Simulation summary

Q: What does r²SCAN+D3(BJ) give for N replacing Se (N<sub>Se</sub>) in trigonal ZrSnS<sub>3</sub>Se in P3m1, No. 156 (1 of 4 replaced) (remark: doubtful)?
A: The largest spin moment on one atom is 0.606 μB.

Task: estimate the DFT (PBE) result for Y replacing Mg (Y<sub>Mg</sub>) in tetragonal MgZn<sub>2</sub>O<sub>3</sub> in I-4m2, No. 119 (1 of 5 replaced).
Answer: theoretical widest gap near the Fermi level 1.579 eV and theoretical gap between filled and empty levels 0.000 eV
As measured, MgZn2O3 (alloy, P63mc) has a band gap of 3.99 eV (film, optical transmission).

Q: What does SevenNet-0 (machine-learned potential) give for tetragonal Na<sub>2</sub>PdH<sub>4</sub> in I4/mmm, No. 139?
A: The formation energy is -0.29 eV/atom.

Task: estimate the MACE-MPA-0 (machine-learned potential) result for the cubic AlN (1 1 0) surface in F-43m, No. 216 (d<sub>slab</sub> = 10.9 Å).
Answer: surface energy 2.18 J/m2

Q: What does GFN1-xTB (tight binding) give for the neutral S vacancy (V<sub>S</sub>) (site 3 of 4) in rhombohedral NbMoS<sub>4</sub> in R3m, No. 160 (24 atoms per supercell)?
A: The density of states within about 0.4 eV of the Fermi level is 0.589 states/eV per atom.

Task: estimate the DFT (PBE) result for As substituting for S in a sheet of GaS (under +1.2% of biaxial strain in its plane, 25% As) (remark: doubtful: the moment doesn't fit the electron count, so bands are partly filled on this k-mesh).
Answer: net spin moment of the cell 0.647 μB and largest spin moment on one atom 0.092 μB

Q: What does SCAN give for orthorhombic In<sub>3</sub>PAs<sub>2</sub> in Imm2, No. 44 (remark: doubtful: the gap is so narrow that the bands may be inverted)?
A: The hole mass (harmonic mean over directions) is 0.053 m_e.

Q: What does DFT-LDA give for monoclinic ZrCl<sub>4</sub> in P2/c, No. 13 (remark: doubtful: it includes the strain energy of another functional's geometry)?
A: The formation energy is -1.99 eV/atom.
When it is measured, the formation enthalpy is -980.52 kJ/mol (polycrystal, 298.15 K, chlorination calorimetry).

Q: What does TPSS give for GeSb2Se2Te2 in R3m?
A: The theoretical band gap is 0.16 eV.

Task: estimate the DFT-LDA result for a two-dimensional (2D) nanosheet of monoclinic HfSnS<sub>4</sub> in C2/m, No. 12 (2L) (remark: doubtful: the gap is so narrow that the bands may be crossed or inverted).
Answer: theoretical band gap 0.08 eV

Task: estimate the DFT (PBEsol) result for the hexagonal Mn<sub>3</sub>Ir (10-10) surface in P6<sub>3</sub>/mmc, No. 194 (d<sub>slab</sub> = 8.8 Å) (remark: doubtful).
Answer: mean distance to the nearest neighbour 2.374 Å, distance between the film's outermost nuclei 7.241 Å and shortest distance between two atoms 2.313 Å

Q: What does DFT (PBEsol) give for the rock-salt TiC (0 0 1) surface (d<sub>slab</sub> = 12.9 Å)?
A: The work function is 4.62 eV.
Experimentally, it has a work function of 3.8 eV ((001) face, experiment quoted from Oshima et al.).